First-principles data

Calculations on tetragonal KGaTe2 in #140 with r2SCAN meta-GGA yield a hole mass (harmonic mean over directions) of 0.603 m_e.
With GGA-PBEsol, we obtain for Ba3Sc4O9 in R3 (on the lattice of Ba3Y4O9) a mean distance to the nearest neighbour of 2.239 Å and a mean distance from the Sc site to its 6 nearest neighbours of 2.241 Å.
With GGA-PBEsol, we obtain for rhombohedral In3S in #166 a formation energy of -0.22 eV per atom.
With r2SCAN meta-GGA, we obtain for tetragonal Rb2AgNbO4 in #121 (with the lattice vectors of Rb2KNbO4) (remark: without LO-TO splitting) a highest zone-center phonon frequency of 782 cm⁻¹.
Calculations on tetragonal CdSnBi2 in #122 with DFT-LDA yield a bulk modulus of 40 GPa.
With GGA-PBEsol, we obtain for monoclinic SrWO4 in #13 a volume of 13.7 Å³ per atom.
Calculations on monoclinic In4Al3P6Sb in #8 (shear strain of +4.5% between the [001] and [010] directions) with HSE06 hybrid DFT yield a theoretical band gap of 1.71 eV.
With PBEsol+SOC, we obtain for hexagonal Ti2Al in #194 a density of states within about 0.2 eV of the Fermi level of 1.149 states/eV per atom.
Calculations on trigonal BaTiWO6 in #149 with r2SCAN+rVV10 yield a hole mass (harmonic mean over directions) of 1.072 m_e.
With HSEsol, we obtain for BaCd2S3 in Immm (remark: without LO-TO splitting) a highest zone-center phonon frequency of 269 cm⁻¹.
Calculations on orthorhombic ordered NaMg0.5Zn0.5Sb0.75As0.25 in #42 with GGA-PBEsol (remark: doubtful: the cell and its end members may not have kept one structure) yield an energy of mixing from Na2MgZnAs2 and Na2MgZnSb2 in the P-4m2 structure of 2.335 meV/atom.
With PET-OMat-S (machine-learned potential), we obtain for InScAl2Sb4 in I-4 an elastic constant C44 of 17.61 GPa, a Poisson's ratio (Hill average) of 0.349, a longitudinal speed of sound in a polycrystal of 3.775 km/s, a transverse speed of sound in a polycrystal of 1.815 km/s and an elastic Debye temperature of 188.8 K.
With Stillinger-Weber (force field), we obtain for monoclinic ZnHg2S3 in #9 a bulk modulus of 71 GPa.
Calculations on cubic MnCo2Ge in #225 (under an applied pressure of 7.5 GPa) with HSE06 hybrid DFT (remark: without LO-TO splitting) yield a highest zone-center phonon frequency of 299 cm⁻¹.
Calculations on triclinic SbAs2P9 in #1 with r2SCAN+D3(BJ) yield a volume of 20.0 Å³ per atom.
With r2SCAN meta-GGA, we obtain for tetragonal Ag2AlBS4 in #82 a hole mass (harmonic mean over directions) of 0.914 m_e.
Calculations on rhombohedral Y2SH4 in #166 with GGA-PBEsol yield a lowest optical phonon at the zone centre (negative if imaginary) of 116.8 cm⁻¹.
With GGA-PBEsol, we obtain for rhombohedral CsClF6 in #148 (-0.8% equibiaxial strain in (0001)) a theoretical smallest direct gap of 3.486 eV.
With PET-OMat-S+D3(BJ) (machine-learned potential), we obtain for monoclinic Cd6TeS5 in #8 (remark: without LO-TO splitting) a highest zone-center phonon frequency of 310 cm⁻¹.
With LDA (VWN), we obtain for cubic ordered Mg0.75Zn0.25O in #221 (ε_[111] = -3%, uniaxial) a theoretical smallest direct gap of 3.393 eV.
Calculations on trigonal CaInGeH in #156 with GGA-PBEsol (remark: without LO-TO splitting) yield a highest zone-center phonon frequency of 1134 cm⁻¹.
With r2SCAN meta-GGA, we obtain for cubic Ti3AlC in #221 (ε_[110] = +1.5%, uniaxial) (remark: without LO-TO splitting) a highest zone-center phonon frequency of 698 cm⁻¹.
With HSE06 hybrid DFT, we obtain for Mg2AgZn2Hg in C2/m (+0.75% biaxial strain in the (001) plane) a density of states within about 0.2 eV of the Fermi level of 0.233 states/eV per atom and a mean in-plane stress, positive in tension of 1.072 GPa.
Calculations on NiGaAl in F-43m (on the lattice of CuGaAl) with GGA-PBEsol yield a density of states within about 0.2 eV of the Fermi level of 0.437 states/eV per atom, a mean Fermi velocity of 9.062 10⁵ m/s, a largest spin moment on one atom of 0.000 μB, a Drude plasma energy (mean over directions) of 7.974 eV and a resistivity times mean free path, ρλ (mean over directions) of 7.353 10⁻¹⁶ Ω m².
With r2SCAN meta-GGA, we obtain for CsPb2F5 in I4/mmm (-0.8% uniaxial strain along [100]) (remark: without LO-TO splitting) a highest zone-center phonon frequency of 303 cm⁻¹.
With GGA-PBEsol, we obtain for cubic ordered Sc0.75Al0.25N in #221 (ε_[001] = -2.25%, uniaxial) a lowest optical phonon at the zone centre (negative if imaginary) of -100.5 cm⁻¹.
With r2SCAN meta-GGA, we obtain for LaAgF4 in P4/mmm a formation energy of -3.36 eV per atom.
With PET-MAD-S 1.6 (machine-learned potential), we obtain for tetragonal ordered W0.625Mo0.375 in #115 (remark: without LO-TO splitting) a highest zone-center phonon frequency of 245 cm⁻¹.
Calculations on half-Heusler HfIrAs with PET-OMAD-S (machine-learned potential) yield a volume of 18.7 Å³ per atom.
In the lab, LaNbO4 (C2/c) shows an optical gap of 4.35 eV (from a fit that allows for excitons, at an unstated temperature, by diffuse reflectance, on a powder). With GGA-PBEsol, we obtain for fergusonite LaNbO4 (-2.4% equibiaxial strain in (001)) a theoretical band gap of 3.53 eV.
With DFT-LDA, we obtain for cubic Ba2AuP in #225 a bulk modulus of 49 GPa.
With r2SCAN meta-GGA, we obtain for tetragonal Ti3Ni in #123 (with the lattice vectors of Zr3Ni) a density of states within about 0.2 eV of the Fermi level of 1.636 states/eV per atom, a mean Fermi velocity of 1.640 10⁵ m/s, a Drude plasma energy (mean over directions) of 2.603 eV, a Drude plasma energy (in the basal plane) of 2.870 eV, a Drude plasma energy (along c) of 1.964 eV and a resistivity times mean free path, ρλ (mean over directions) of 14.44 10⁻¹⁶ Ω m².